Compound	Symmetry	System	lab value	Method	Remark	Average volume per atom [Å3/atom]
strontium titanium trioxide	Amm2, #38	(010) biaxial strain, ε = +1%	unstrained SrTiO3 (Pm-3m): volume = 11.85 Å³/atom (diffraction)	PBEsol	-	12.0
AlB$_5$N$_5$P	P3m1, #156	-	-	GFN1-xTB (tight binding)	-	10.4
InB$_3$Sb$_4$	R3m, #160	-	-	PBE	-	22.8
NiVAs$_2$	Pmn2$_1$, #31	uniaxial [100] strain of +0.8%	-	PBEsol	-	14.4
NbSiC$_2$	P6$_3$mc, #186	pressure: 4 GPa	-	PET-OMAD-S (machine-learned potential)	-	12.0
BaMg$_2$Bi$_2$	P$\bar{3}$m1, #164	-	volume = 33.63 Å³/atom (diffraction)	revPBE+D3(BJ)	doubtful: the cell isn't fully relaxed	33.7
ordered ZnS$_{0.75}$Se$_{0.25}$	Pm, #6	-	-	PBEsol	-	20.0
stishovite (silicon(IV) oxide)	-	-	volume = 7.75 Å³/atom (diffraction)	r²SCAN	-	7.8
CoNi$_4$Si$_{10}$	R$\bar{3}$m, #166	pressure: 9 GPa	-	PBEsol	-	12.2
SnGeSe2	R-3m	-1.5% biaxial strain in the (11-20) plane	-	PBE	-	24.6
ordered Ir$_2$Ge$_{0.5}$Si$_{0.5}$	R$\bar{3}$m, #166	-	-	MACE-MPA-0 (machine-learned potential)	-	15.6
Zr$_2$Nb$_2$Si$_3$Ge	Pm, #6	-	-	PET-MAD-S 1.6 (machine-learned potential)	-	16.6